crystal & symmetry & system & method & remark & result & experiment \\
\hline
InGaTe & P3m1 & - & r2SCAN+rVV10 & - & rigidity modulus 21 GPa; Young's modulus (Y) 53 GPa & - \\
VCoSi & Pnma & - & r2SCAN meta-GGA & - & D_calc 6.41 g/cc; formation energy ΔE_cp relative to the most competing phases -32 meV atom⁻¹; E_coh per atom 5.24 eV per atom & - \\
LaScGe & I4/mmm & - & GGA-PBEsol & - & atomic volume 25 Å³/atom & - \\
ThN & P4/nmm & - & r2SCAN meta-GGA & - & bulk modulus K 40 GPa & ThN (Fm-3m): bulk modulus = 175 GPa (high-pressure X-ray diffraction) \\
ZrMoO4 & I4_1/amd & - & r2SCAN+U & - & net magnetization 0.3 μ_B/atom & - \\
C15 ZrFe2 (3 1 1) & - & - & r2SCAN meta-GGA & - & surface energy per unit area 2.4 J/m² & - \\
Fe7Au & Im-3m & - & r2SCAN meta-GGA & - & maximum local magnetic moment 2.97 μ_B; J_s 2.27 T; Fermi-level spin polarization magnitude 58 %; energy advantage of parallel spin alignment over the best alternative arrangement 155 meV per magnetic atom & - \\
Bi16TiSn15O56 & P-1 & - & r2SCAN meta-GGA & - & D_calc 8.32 g/cc; formation energy ΔE_cp relative to the most competing phases 16 meV atom⁻¹; E_coh per atom 4.50 eV per atom & - \\
CsSbTeO6 & Imma & - & HSE06 hybrid DFT & - & E_f -1.4 eV per atom & - \\
RbCuThTe3 & Cmcm & (010) surface, against: InP & band alignment (HSE06, as a correction to r2SCAN+rVV10) & - & HSE06 conduction band offset relative to InP for the most stable surface 2.40 eV; E_v(InP) − E_v (HSE06, lowest-energy facet) -2.14 eV; HSE06 min(CBO, VBO) vs. InP -2.14 eV & - \\
La4BiS3 & I4/mmm & - & r2SCAN+rVV10 & - & net magnetization 0.0 μ_B/atom & - \\
Y2Te3 & Fddd & (010) surface & HSE06, as a correction to r2SCAN+rVV10 & - & HSE06-calculated ionization energy (IE) 5.29 eV; EA (HSE06, most stable surface) 4.12 eV & - \\
alpha-titanium aluminum carbide 312 & - & - & r2SCAN meta-GGA & metallic, and in good metals electrons carry most of the heat & Wiedemann–Franz estimate of κ_e at room temperature 43.00 W/m·K; Debye velocity v_D 6.27 km/s; maximum speed of sound in any direction 9.43 km/s; lowest elastic wave velocity along any direction 5.50 km/s; acoustic impedance Z (polycrystal) 38.6 MRayl; Cahill minimum thermal conductivity κ_min at room temperature 1.48 W/m·K & - \\
Ni3Pt4 & I4/mmm & - & r2SCAN meta-GGA & - & bulk modulus K 240 GPa & - \\
NiSi3P4 & I-42m & - & r2SCAN meta-GGA & - & rigidity modulus 70 GPa; Young's modulus (Y) 176 GPa & - \\
Zr4C2O & C2/m & - & r2SCAN meta-GGA & - & weighted surface energy γ̄ (Wulff shape) 1.796 J/m²; fractional area of the dominant set of symmetry-equivalent faces on the Wulff polyhedron 55 %; equilibrium morphology flatness 1.24; elongation of the Wulff shape 1.03; Wadell sphericity of the Wulff polyhedron 0.85; nanoparticle formation energy (size 5 nm) -1.268 eV per atom & - \\